Computed values

Q: What does PW91 give for tetragonal AsMg$_2$O$_2$Sc in I4/mmm (under 4 GPa pressure)?
A: The volume per atom is 13.7 Å3/atom.

Q: What does MACE-MPA-0 (machine-learned potential) give for monoclinic ordered TiVSi$_{1.5}$Ge$_{0.5}$ in Pm (+1.2% uniaxial deformation along [100])?
A: The volume per atom is 14.3 Å3/atom.

Task: estimate the PBE+D3(BJ) result for HfPtSe4 in P2/m.
Answer: ΔE$_f$ -0.76 eV per atom

Experiment gives Cl6Rb2Ti (Fm-3m) a density of 2.92 g/cm³ (298 K) and a = 9.94 Å (K2PtCl6 type (J1_1)).
Task: estimate the GGA-PBE result for vacancy-ordered double perovskite Cl$_6$Rb$_2$Ti in Fm$\bar{3}$m.
Answer: mass per unit volume 2.654 g/cm3, mean nearest-neighbor separation 2.645 Å, lattice parameter a 10.26 Å and ⟨d$_{NN}$⟩ (Ti site, 6-fold coordination) 2.363 Å

Task: estimate the HSE06@PBE result for GeSiO4 in C2 (-1.5% uniaxial strain along [001], other dimensions held).
Answer: calculated energy gap 6.06 eV

Task: estimate the CHGNet 0.3.0 (machine-learned potential) result for tetragonal Co$_3$Rh$_3$Ti$_2$ in P$\bar{4}$m2 (ε$_{biax}$ = +1% in the (001) plane).
Answer: volume per atom 13.2 Å3/atom

Q: What does PET-MAD-S 1.6 (machine-learned potential) give for TaTe4 in P4/mcc (-3.6% biaxial strain in the (001) plane)?
A: The elastic strain energy is 21.98 meV/atom and the avg. in-plane stress (+ = tension) is -3.583 GPa.

Q: What does PET-OMat-S (machine-learned potential) give for monoclinic ordered Sn$_{0.5}$Ge$_{0.5}$Se in Cm (remark: doubtful: it includes the strain energy of another functional's geometry)?
A: The configurational energy (Pmc21 ordering taken as zero) is 1.532 meV/atom.

Task: estimate the r²SCAN result for cubic H$_6$LiNaSi in F$\bar{4}$3m.
Answer: ΔE$_f$ -0.13 eV per atom

Task: estimate the GGA-PBE result for monoclinic ordered Ga$_{1.5}$Al$_{0.5}$O$_3$ in Cm (-1.6% uniaxial deformation along [010]).
Answer: electron band mass 0.27 m0

Task: estimate the GGA-PBEsol result for SnGeO4 in I41/a.
Answer: electron band mass 0.16 m0

Experiment gives unstrained CSi (3C, F-43m) a band gap of 2.42 eV (indirect, cryogenic temperature).
Task: estimate the GW (G₀W₀@PBE) result for 3C-CSi (ε$_{biax}$ = +1% in the (111) plane).
Answer: calculated energy gap 2.07 eV

Q: What does r²SCAN give for tetragonal FeO$_6$Sr$_2$Ta in P4/mmm (-1.6% uniaxial deformation along [100])?
A: The net spin moment is 0.47 μB/atom.

Task: estimate the AM05 result for CaMgAsI in Pmm2 (+1% biaxial strain in the (001) plane).
Answer: volume per atom 36.7 Å3/atom

Q: What does GGA-PBE give for trigonal AlBN$_3$Sc in P3m1 (at the lattice parameters of GaAlBN$_3$)?
A: The mean nearest-neighbor separation is 1.721 Å and the ⟨d$_{NN}$⟩ (Sc site, 4-fold coordination) is 1.974 Å.

Task: estimate the GGA-PBE result for antiperovskite InNSc$_3$ in Pm$\bar{3}$m.
Answer: polycrystalline Poisson's ratio ν (Hill average) 0.193, polycrystalline longitudinal sound velocity 6.559 km s⁻¹, polycrystalline transverse sound velocity 4.045 km s⁻¹ and θ$_D$^el 507.9 K

Task: estimate the GGA-PBEsol result for InGaAl2Sb4 in P3m1 (remark: without LO-TO splitting).
Answer: highest-frequency Γ mode without LO–TO splitting 315 cm^-1

Task: estimate the r²SCAN result for trigonal Ge$_5$Li$_{13}$ in P$\bar{3}$m1.
Answer: mass per unit volume 2.815 g/cm3, mean nearest-neighbor separation 2.587 Å, lattice parameter a 4.416 Å, c-axis lattice parameter 15.84 Å and mean first-shell distance ⟨R⟩ for the Ge site 2.835 Å

When W0.5Mo0.5Se2 (monolayer, P63/mmc) is measured, the optical gap is 1.57 eV (monolayer, 300 K, photoluminescence).
Q: What does DFT-LDA give for hexagonal ordered W$_{0.5}$Mo$_{0.5}$Se$_2$ in P$\bar{6}$m2?
A: The calculated energy gap is 0.76 eV.

Q: What does GGA-PBE give for a 2D sheet of ordered W$_{0.5}$Mo$_{0.5}$O$_3$ (uniaxially strained by +2.4% along a shortest lattice vector) (remark: doubtful)?
A: The IP is 8.05 eV.

Measurements on unstrained AsO4P (Pnma) find a volume of 12.71 Å³/atom (diffraction).
Q: What does r²SCAN+D3(BJ) give for orthorhombic AsO$_4$P in Pnma (ε$_{biax}$ = -2% in the (100) plane)?
A: The volume per atom is 12.1 Å3/atom.

Q: What does LAK give for rhombohedral ordered RuGe$_{0.75}$Si$_{0.25}$ in R3 (remark: doubtful: it includes the strain energy of another functional's geometry)?
A: The ΔE$_f$ is -0.36 eV per atom.

Q: What does PBE+D3(BJ) give for trigonal BiSb$_5$Se$_6$ in P3m1?
A: The ΔE$_f$ is -0.25 eV per atom.

Task: estimate the GW (G₀W₀@PBE) result for trigonal Al$_2$As$_3$Ga in P3m1.
Answer: calculated energy gap 1.68 eV